First-principles data

Q: What does DFT-r2SCAN give for orthorhombic nickel monophosphide (Pbca)?
A: The formation energy is -0.5 eV atom⁻¹.

Q: What does DFT-r2SCAN give for monoclinic RbCrO₃F (Cc)?
A: The mean atomic volume is 18 Å^3/atom.

Q: What does r2SCAN+rVV10 give for ReMn3H6 (R-3m)?
A: The net spin moment is 0.0 μB per atom.

Q: What does DFT-r2SCAN give for hexagonal CeGa₂ (P6/mmm)?
A: The maximum local moment m_max is 0.94 μB, the saturation magnetization is 0.18 T, the unsigned degree of spin polarisation at E_F is 64 % and the lowest energy among non-FM spin configurations, referenced to FM is 5 meV per magnetic atom.
In the lab, it shows a saturation moment per atom of 0.4667 μB.

Task: estimate the r2SCAN+rVV10 result for rhombohedral Rb₂NaAu₃As₂ (R3̄m).
Answer: D_calc 7.32 g/cm³ and cohesive energy E_c 3.05 eV atom⁻¹

Q: What does a Pourbaix diagram (r2SCAN+rVV10, with tabulated energies of ions and oxides) give for triclinic Cu₅O₂(SeO₃)₂Cl₂ (P1̄) (pH: 7)?
A: The energy above the Pourbaix hull at pH = 7 and E = 1.23 V is 0.21 eV atom⁻¹, the fraction of non-O, non-H atoms dissolved or released as gas at pH 7 and 1.23 V is 44 % and the volume of oxygen-bearing solid decomposition products relative to the original volume at 1.23 V and pH 7 is 0.5.

Q: What does DFT-r2SCAN give for Sr2ScRuO6 (I4/m)?
A: The formation energy is -2.8 eV atom⁻¹.

Task: estimate the r2SCAN+U result for orthorhombic FeTaV₂O₈ (Cmmm).
Answer: calculated smallest direct band-gap energy E_g,dir 0.95 eV

Q: What does DFT-r2SCAN give for Pr2CoAlO6 (C2/m) (remark: 4f moments left out)?
A: The net spin moment is 0.0 μB per atom.

Task: estimate the DFT-r2SCAN result for monoclinic Gd₂CuMnO₆ (P2₁/c).
Answer: calculated E_gap 0.3 eV

Task: estimate the DFT-r2SCAN result for Ti4FeSi3 (I4/mcm) (no spin).
Answer: incompressibility 170 GPa

Task: estimate the r2SCAN+rVV10 result for rhombohedral potassium dichloroargentate (R3̄m).
Answer: D_calc 3.65 g/cm³ and cohesive energy E_c 3.13 eV atom⁻¹

Q: What does DFT-r2SCAN give for hexagonal KBa₂Ag₆ (P6/mmm)?
A: The rigidity modulus is 14 GPa and the elastic modulus (E) is 36 GPa.

Q: What does PBEsol+DMFT at 600 K with a fixed double counting give for cubic MgMnNiGa (F4̄3m) (double counting: fixed, kelvin: 600)?
A: The proportion of states on the magnetic ions at the poorer edge of the DMFT band gap, defined as 0 if the gap is absent or set by a broad band is 0.0 %.

Task: estimate the DFT-r2SCAN result for Nd2ReO5 (I4/m) (remark: 4f levels left out).
Answer: calculated E_gap 1.3 eV

Task: estimate the r2SCAN+D4 result for tetragonal Bi₃O₄I (P4/mmm).
Answer: low-frequency dielectric constant 40

Task: estimate the DFT-HSE06 result for orthorhombic CsBeF₃ (Pnma).
Answer: mean atomic volume 19 Å^3/atom
Measurements on it find a volume of 18.54 Å³/atom (diffraction).

Task: estimate the PBEsol's bands and phonons, by Fröhlich's formula result for cubic barium fluoride.
Answer: Fröhlich coupling constant α of the more strongly coupled carrier 11.6

Task: estimate the DFT-r2SCAN result for a (001)-oriented tetragonal TaVSi surface (I4/mmm).
Answer: work function φ 3.8 eV

Task: estimate the DFT-r2SCAN result for tetragonal MgZrN₂ (P4/mmm).
Answer: net spin moment 0.0 μB per atom

Q: What does DFT-r2SCAN give for tetragonal U₄P₅S₃ (I4mm)?
A: The mean atomic volume is 20 Å^3/atom.

Q: What does DFT-r2SCAN give for PdPtS2 (Pmmm) (no spin)?
A: The rigidity modulus is 28 GPa and the elastic modulus (E) is 79 GPa.

Task: estimate the DFT-r2SCAN result for cubic GdNi₄Cd (F4̄3m).
Answer: D_calc 9.79 g/cm³, energy relative to competing phases -28 meV atom⁻¹, cohesive energy E_c 4.24 eV atom⁻¹ and DOS at E_F 0.45 per eV per atom

Q: What does DFT-r2SCAN give for Ti3O5 (C2/m)?
A: The D_calc is 4.36 g/cm³, the energy relative to competing phases is 21 meV atom⁻¹, the cohesive energy E_c is 6.74 eV atom⁻¹ and the DOS at E_F is 0.37 per eV per atom.
Experimentally, Ti3O5 (monoclinic, C2/m) has a density of 4.24 g/cm³ (theoretical density) and a cohesive energy of 6.5978 eV per atom (0 K).

Task: estimate the DFT-PBE result for cubic ScRh₃ (Pm3̄m).
Answer: D_calc 9.71 g/cm³, energy relative to competing phases -81 meV atom⁻¹, cohesive energy E_c 5.93 eV atom⁻¹ and DOS at E_F 1.01 per eV per atom

Task: estimate the DFT-HSE06 result for monoclinic Tl₂PbZrSe₄ (C2/c).
Answer: calculated smallest direct band-gap energy E_g,dir 1.81 eV

Q: What does r2SCAN+rVV10 give for hexagonal Ca₄OF₆ (P6₃mc)?
A: The formation energy is -4.0 eV atom⁻¹.

Q: What does DFT-r2SCAN give for orthorhombic MgMn₄GeAs₂ (Aem2)?
A: The D_calc is 4.75 g/cm³, the energy relative to competing phases is 54 meV atom⁻¹ and the cohesive energy E_c is 3.39 eV atom⁻¹.

Q: What does DFT-r2SCAN give for orthorhombic tungsten dioxide (Pbcn)?
A: The incompressibility is 289 GPa.

Task: estimate the r2SCAN+rVV10 result for hexagonal niobium ditelluride (P6₃/mmc).
Answer: formation energy -0.5 eV atom⁻¹

Q: What does DFT-HSE06 give for monoclinic LiLuO₂ (P2/m)?
A: The calculated smallest direct band-gap energy E_g,dir is 5.67 eV, the D_calc is 7.05 g/cm³ and the energy relative to competing phases is 90 meV atom⁻¹.

Task: estimate the DFT-r2SCAN result for cubic ThPtGe (F4̄3m).
Answer: mean atomic volume 24 Å^3/atom